First-principles data

beta-B3Si, substitutional Sn on the Si site (SnSi) (site 2 of 2), on 1 of 8 sublattice sites | HSE06 | calculated widest gap in the density of states around EF: 1.672 eV | calculated HOMO-LUMO gap: 1.672 eV [lab value: undoped B3Si (Imma): band gap 2.0 eV (diffuse reflectance)]
L12 Au3Cu, substitutional Mo on the Au site (MoAu), on 1 of 24 sublattice sites | HSE06 | average DOS within approximately ±0.4 eV of the Fermi level: 0.241 states/eV per atom | spin polarization near EF: -10.16 % | net spin magnetisation per cell: 3.582 μB | max. atomic spin moment ms: 2.759 μB